Computed values

L12-ordered CoPt₃
functional: HSE06+D3
modulus of elasticity in shear (isotropic): 107 GPa
isotropic modulus of elasticity E: 283 GPa
Poisson coefficient ν in the isotropic approximation: 0.320
C11: 357 GPa
C12: 214 GPa
C13: 214 GPa
lab value: C11 297 GPa (L12 ordered (Cu3Au type), single crystal, 300 K, inelastic neutron scattering)

hausmannite (manganomanganic oxide)
functional: PBE
modulus of elasticity in shear (isotropic): 41.9 GPa
isotropic modulus of elasticity E: 112 GPa
Poisson coefficient ν in the isotropic approximation: 0.341
C11: 236 GPa
C12: 85.6 GPa
C13: 85.3 GPa

tetragonal sodium tetrahydridoborate in P4₂/nmc
functional: BEEF-vdW
modulus of elasticity in shear (isotropic): 9.79 GPa
isotropic modulus of elasticity E: 25.1 GPa
Poisson coefficient ν in the isotropic approximation: 0.281

LuNi₂B₂C (lutetium nickel borocarbide) in I4/mmm
functional: optB86b-vdW
modulus of elasticity in shear (isotropic): 75.8 GPa
isotropic modulus of elasticity E: 202 GPa
Poisson coefficient ν in the isotropic approximation: 0.329
C11: 284 GPa
C12: 169 GPa
C13: 138 GPa
lab value: C11 293.9 GPa (77 K, ultrasonic phase method), C12 163.4 GPa (77 K, ultrasonic phase method)

AlB2-type zirconium boride
functional: r²SCAN0
modulus of elasticity in shear (isotropic): 261 GPa
isotropic modulus of elasticity E: 583 GPa
Poisson coefficient ν in the isotropic approximation: 0.119
C11: 622 GPa
C12: 50.7 GPa
C13: 120 GPa
lab value: shear modulus 225 GPa (298 K, common value for TiB2, ZrB2 and HfB2), Young's modulus 503 GPa (hexagonal), Poisson's ratio 0.11 (polycrystal), C11 568 GPa (hexagonal), C12 56.9 GPa (single crystal, 300 K), C13 120.5 GPa (single crystal, 300 K)

CsH2PO4 in P21/m
functional: rev-vdW-DF2
modulus of elasticity in shear (isotropic): 11.4 GPa
isotropic modulus of elasticity E: 29.7 GPa
Poisson coefficient ν in the isotropic approximation: 0.301
C11: 87.0 GPa
C12: 13.3 GPa
C13: 10.5 GPa

pyrite-type ruthenia
functional: optB88-vdW
modulus of elasticity in shear (isotropic): 151 GPa
isotropic modulus of elasticity E: 386 GPa
Poisson coefficient ν in the isotropic approximation: 0.276
C11: 469 GPa
C12: 197 GPa
C13: 197 GPa

Lu₂O₃ (lutetium sesquioxide) in Ia-3
functional: PBE0
modulus of elasticity in shear (isotropic): 75.2 GPa
isotropic modulus of elasticity E: 195 GPa
Poisson coefficient ν in the isotropic approximation: 0.297
C11: 245 GPa
C12: 117 GPa
C13: 117 GPa
lab value: shear modulus 69.31 GPa (Mn2O3 type, polycrystal, 293 K, 96% dense, resonance), Young's modulus 178 GPa (ceramic), Poisson's ratio 0.3 (ceramic)

mullite-type BiMn₂O₅
functional: optB86b-vdW
modulus of elasticity in shear (isotropic): 72.4 GPa
isotropic modulus of elasticity E: 187 GPa
Poisson coefficient ν in the isotropic approximation: 0.293
C11: 175 GPa
C12: 108 GPa
C13: 98.2 GPa

hcp Tc in P63/mmc
functional: r2SCAN
modulus of elasticity in shear (isotropic): 132 GPa
isotropic modulus of elasticity E: 347 GPa
Poisson coefficient ν in the isotropic approximation: 0.318
C11: 508 GPa
C12: 253 GPa
C13: 192 GPa
lab value: shear modulus 124 GPa (hcp, polycrystal, 78 K), Young's modulus 318 GPa (hcp, polycrystal, 298 K), Poisson's ratio 0.31 (hcp)

rock-salt RbBr in Fm-3m
functional: LDA
modulus of elasticity in shear (isotropic): 8.16 GPa
isotropic modulus of elasticity E: 21.3 GPa
Poisson coefficient ν in the isotropic approximation: 0.307
C11: 46.1 GPa
C12: 4.6 GPa
C13: 4.6 GPa
lab value: shear modulus 6.46 GPa (NaCl structure, polycrystal, 298 K, Voigt-Reuss-Hill average of single-crystal constants, from single-crystal elastic constants), Young's modulus 16.71 GPa (NaCl structure, polycrystal, 298 K, Voigt-Reuss-Hill average of single-crystal constants, from single-crystal elastic constants), Poisson's ratio 0.298 (isotropic average of measured elastic constants), C11 31.85 GPa (rock salt, single crystal), C12 5 GPa (cubic, single crystal, 300 K)

α-elemental iron
functional: LDA
modulus of elasticity in shear (isotropic): 119 GPa
isotropic modulus of elasticity E: 308 GPa
Poisson coefficient ν in the isotropic approximation: 0.296
C11: 360 GPa
C12: 198 GPa
C13: 198 GPa
lab value: shear modulus 82 GPa (polycrystal, electrolytic), Young's modulus 210 GPa (99% Fe), Poisson's ratio 0.293 (bcc), C11 237 GPa (α, bcc, single crystal, 298 K), C12 141 GPa (α, bcc, single crystal, 298 K)

Be₃Mn₄Si₃O₁₂S in P-43n
functional: rVV10
modulus of elasticity in shear (isotropic): 41.7 GPa
isotropic modulus of elasticity E: 112 GPa
Poisson coefficient ν in the isotropic approximation: 0.338
C11: 156 GPa
C12: 93.5 GPa
C13: 93.5 GPa

fluorite thorium(IV) oxide
functional: B3LYP
modulus of elasticity in shear (isotropic): 91.8 GPa
isotropic modulus of elasticity E: 237 GPa
Poisson coefficient ν in the isotropic approximation: 0.293
C11: 365 GPa
C12: 105 GPa
C13: 105 GPa
lab value: shear modulus 98.07 GPa (ceramic, 303 K, porosity 1.7%, density 9530 kg/m3), Young's modulus 250 GPa (298 K), Poisson's ratio 0.297 (polycrystal, 298 K, resonance), C11 367 GPa (cubic, single crystal, 298 K), C12 106 GPa (fluorite, single crystal, 300 K, ultrasonic pulse-echo)

B₆O (hexaboron monoxide) in R-3m
functional: AM05
modulus of elasticity in shear (isotropic): 208 GPa
isotropic modulus of elasticity E: 481 GPa
Poisson coefficient ν in the isotropic approximation: 0.155
C11: 593 GPa
C12: 131 GPa
C13: 52.4 GPa
lab value: shear modulus 204 GPa, Young's modulus 470 GPa (ceramic, 298 K, with <1% boron, extrapolated to zero porosity)

BaCrO4 in Pnma
functional: optB88-vdW
modulus of elasticity in shear (isotropic): 13.7 GPa
isotropic modulus of elasticity E: 37.8 GPa
Poisson coefficient ν in the isotropic approximation: 0.385
C11: 92.3 GPa
C12: 49.7 GPa
C13: 38.8 GPa

BaZnF₄ (barium zinc fluoride) in Cmc2₁
functional: rVV10
modulus of elasticity in shear (isotropic): 24.6 GPa
isotropic modulus of elasticity E: 64.9 GPa
Poisson coefficient ν in the isotropic approximation: 0.319
C11: 133 GPa
C12: 45.9 GPa
C13: 65.0 GPa

PbCrO4 in P21/c
functional: PBEsol
modulus of elasticity in shear (isotropic): 21.0 GPa
isotropic modulus of elasticity E: 54.7 GPa
Poisson coefficient ν in the isotropic approximation: 0.302
C11: 106 GPa
C12: 17.7 GPa
C13: 31.3 GPa

AuGa2 in Fm-3m
functional: rev-vdW-DF2
modulus of elasticity in shear (isotropic): 16.4 GPa
isotropic modulus of elasticity E: 45.6 GPa
Poisson coefficient ν in the isotropic approximation: 0.391
C11: 84.1 GPa
C12: 62.5 GPa
C13: 62.5 GPa

zinc aluminate spinel
functional: r²SCAN+rVV10
modulus of elasticity in shear (isotropic): 110 GPa
isotropic modulus of elasticity E: 282 GPa
Poisson coefficient ν in the isotropic approximation: 0.283
C11: 309 GPa
C12: 170 GPa
C13: 170 GPa
lab value: shear modulus 95.1 GPa (gahnite, Voigt-Reuss-Hill average, Brillouin scattering), Young's modulus 230 GPa (ceramic), C11 295 GPa (spinel, single crystal, 298 K, Brillouin scattering), C12 163 GPa (spinel, single crystal, 298 K, Brillouin scattering)

γ-copper monobromide in F-43m
functional: HSEsol
modulus of elasticity in shear (isotropic): 12.6 GPa
isotropic modulus of elasticity E: 35.0 GPa
Poisson coefficient ν in the isotropic approximation: 0.383
C11: 59.0 GPa
C12: 45.0 GPa
C13: 45.0 GPa
lab value: C11 43.5 GPa, C12 34.9 GPa

Li₂GeO₃ (lithium metagermanate) in Cmc2₁
functional: r²SCAN+D3
modulus of elasticity in shear (isotropic): 45.2 GPa
isotropic modulus of elasticity E: 114 GPa
Poisson coefficient ν in the isotropic approximation: 0.261
C11: 139 GPa
C12: 51.0 GPa
C13: 52.7 GPa

rock-salt BaSe in Fm-3m
functional: r²SCAN+rVV10
modulus of elasticity in shear (isotropic): 23.6 GPa
isotropic modulus of elasticity E: 59.4 GPa
Poisson coefficient ν in the isotropic approximation: 0.257
C11: 95.4 GPa
C12: 13.4 GPa
C13: 13.4 GPa

NaNO2 in Imm2
functional: B3LYP
modulus of elasticity in shear (isotropic): 12.7 GPa
isotropic modulus of elasticity E: 32.8 GPa
Poisson coefficient ν in the isotropic approximation: 0.292
C11: 32.5 GPa
C12: 17.7 GPa
C13: 12.6 GPa

ferroelectric LiNbO3 in R3c
functional: AM05
modulus of elasticity in shear (isotropic): 60.9 GPa
isotropic modulus of elasticity E: 153 GPa
Poisson coefficient ν in the isotropic approximation: 0.259
C11: 188 GPa
C12: 54.6 GPa
C13: 62.2 GPa
lab value: shear modulus 68 GPa, Young's modulus 170 GPa, Poisson's ratio 0.25, C11 203 GPa (single crystal, constant field), C12 53 GPa (single crystal), C13 68.2 GPa (296 K, ultrasonic velocities)

lanthanum zirconium oxide pyrochlore
functional: r²SCANh
modulus of elasticity in shear (isotropic): 92.0 GPa
isotropic modulus of elasticity E: 235 GPa
Poisson coefficient ν in the isotropic approximation: 0.275
C11: 289 GPa
C12: 116 GPa
C13: 116 GPa
lab value: shear modulus 94.2 GPa (pyrochlore, ceramic, 298 K, fully dense value, ultrasonic pulse-echo), Young's modulus 236.2 GPa (polycrystal, 95.5% dense, pulse-echo), Poisson's ratio 0.28

AlTi₄N₃ in P6₃/mmc
functional: rVV10
modulus of elasticity in shear (isotropic): 148 GPa
isotropic modulus of elasticity E: 354 GPa
Poisson coefficient ν in the isotropic approximation: 0.198
C11: 395 GPa
C12: 101 GPa
C13: 103 GPa
lab value: shear modulus 127 GPa (polycrystal, less than 1 vol% TiN), Young's modulus 310 GPa, Poisson's ratio 0.22 (polycrystal, 295 K, ultrasonic pulse-echo)

corundum-type divanadium trioxide
functional: vdW-DF2
modulus of elasticity in shear (isotropic): 88.7 GPa
isotropic modulus of elasticity E: 230 GPa
Poisson coefficient ν in the isotropic approximation: 0.298
C11: 285 GPa
C12: 124 GPa
C13: 146 GPa
lab value: shear modulus 80.18 GPa (α-Al2O3 type (trigonal), single crystal, 273 K, Hill average, ultrasonic pulse), Poisson's ratio 0.294 (α-Al2O3 type (trigonal), single crystal, 298 K, Hill average, ultrasonic pulse), C11 265 GPa (high-temperature metallic phase, 298 K), C12 71 GPa (trigonal, single crystal, 293 K, ultrasonic), C13 150 GPa (high-temperature metallic phase, 273 K)

rhombohedral lanthanum aluminium oxide
functional: optB86b-vdW
modulus of elasticity in shear (isotropic): 95.3 GPa
isotropic modulus of elasticity E: 245 GPa
Poisson coefficient ν in the isotropic approximation: 0.287
C11: 328 GPa
C12: 144 GPa
C13: 99.8 GPa
lab value: C11 337 GPa (Brillouin scattering and ultrasound), C12 151 GPa (Brillouin scattering and ultrasound), C13 93 GPa (Brillouin scattering and ultrasound)

spinel manganous ferrite in Fd-3m
functional: r2SCAN
modulus of elasticity in shear (isotropic): 62.0 GPa
isotropic modulus of elasticity E: 166 GPa
Poisson coefficient ν in the isotropic approximation: 0.338
C11: 226 GPa
C12: 144 GPa
C13: 144 GPa

Pt in Fm-3m
functional: r²SCAN+D3
modulus of elasticity in shear (isotropic): 55.5 GPa
isotropic modulus of elasticity E: 156 GPa
Poisson coefficient ν in the isotropic approximation: 0.409
C11: 348 GPa
C12: 254 GPa
C13: 254 GPa
lab value: shear modulus 61 GPa (fcc), Young's modulus 172 GPa (in tension), Poisson's ratio 0.377 (cast), C11 347 GPa (cubic, single crystal, 298 K), C12 251 GPa (cubic, single crystal, 298 K)

zircon terbium orthovanadate
functional: rev-vdW-DF2
modulus of elasticity in shear (isotropic): 50.3 GPa
isotropic modulus of elasticity E: 134 GPa
Poisson coefficient ν in the isotropic approximation: 0.335
C11: 251 GPa
C12: 47.7 GPa
C13: 83.6 GPa
lab value: C11 240 GPa, C12 55 GPa